SrYPd2 [R3] by DFT (LDA) → average volume per atom 23.4 Å³ per atom
SiB3CP3 [P3m1], (11-20) facet by DFT (r2SCAN) → E_surf 2.03 J m⁻²
Ca2RuH6 [Fm-3m] by DFT (r2SCAN) → shallow-donor binding energy in the hydrogenic effective-mass approximation 114.50 meV, donor Bohr radius 6.1 Å, ε_static (point-charge screening) 10.9
LiBaHTe [P3m1], compare: mixture by PBEsol against the same mixture → PBEsol energy relative to the mixture of competing phases -6 meV per atom
CdSb2O6 [P-31m] by r2SCAN+rVV10 → average volume per atom 12.7 Å³ per atom
Sr2SnF6 [Cmcm] by r2SCAN+rVV10 → calculated density 4.43 g cm⁻³, formation energy with respect to competing phases 31 meV per atom, cohesion energy 5.05 eV atom⁻¹
HP3-silicon disulfide by DFT (r2SCAN) → net spin moment 0.00 μ_B/atom
copper manganese antimonide (MnCuSb) [F-43m] by DFT (r2SCAN) → calculated Eg 0.00 eV [experiment: band gap = 0 eV (a metal, no gap)]
GeAsSe [Pnna] by r2SCAN+D4 → net spin moment 0.00 μ_B/atom
MgNb4Sn2Ge [I4/mcm] by DFT (r2SCAN) → average volume per atom 18.4 Å³ per atom
CsCaHfF7 [Pbcm] by DFT (r2SCAN) → calculated density 4.69 g cm⁻³, formation energy with respect to competing phases 22 meV per atom, cohesion energy 5.50 eV atom⁻¹
HfO2 with a vacant four-coordinated site next to niobium and magnesium under Δμ(O) = −4 eV conditions by VASP (PBEsol, Makov-Payne) → thermal depth of the first trapped electron 1.52 eV, first-electron relaxation energy 0.932 eV, effective U 0.496 eV